Computed values

rock-salt BaO [Fm-3m] by hybrid DFT (HSE06) => calculated energy gap 3.19 eV [lab value: band gap 4.2 eV (single crystal)]
CaIn2O4 [Fd-3m] by DD-RSH-CAM => calculated energy gap 5.00 eV [lab value: CaIn2O4 (orthorhombic, Pnma): band gap 3.88 eV (powder, diffuse reflectance)]
AlIn3Ge2S2 [#5] by GW (G0W0 from HSE06) => calculated energy gap 1.27 eV
VRu [P4/mmm] by revTPSS => calculated energy gap 0.00 eV [lab value: VRu (CsCl type, Pm-3m): band gap 0 eV (a metal, no gap)]
SnPt3S8 [#12] by DD-RSH-CAM+SOC => calculated energy gap 1.47 eV
TiAs2O6F2 [#164], lattice fixed to that of HfAs2O6F2 by DFT (r2SCAN) => calculated energy gap 2.72 eV
MoWAl [#42], lattice fixed to that of TiWAl by hybrid DFT (HSE06) => calculated energy gap 0.00 eV
rock-salt ScS [Fm-3m], -0.75% uniaxial strain along [001] by hybrid DFT (HSE06) => calculated energy gap 0.00 eV [lab value: unstrained ScS (Fm-3m): band gap 0 eV (metallic, no gap)]
Cs2SrCaBr6 [#225] by evGW0@r²SCAN => calculated energy gap 7.09 eV
TiVMoCo [#216] by optB88-vdW => calculated energy gap 0.00 eV
Ti4InC2S [#187] by DFT (PBEsol) => calculated energy gap 0.00 eV
Ru3PtAl4 [#47], lattice fixed to that of Ru3NiAl4 by hybrid DFT (HSE06) => calculated energy gap 0.00 eV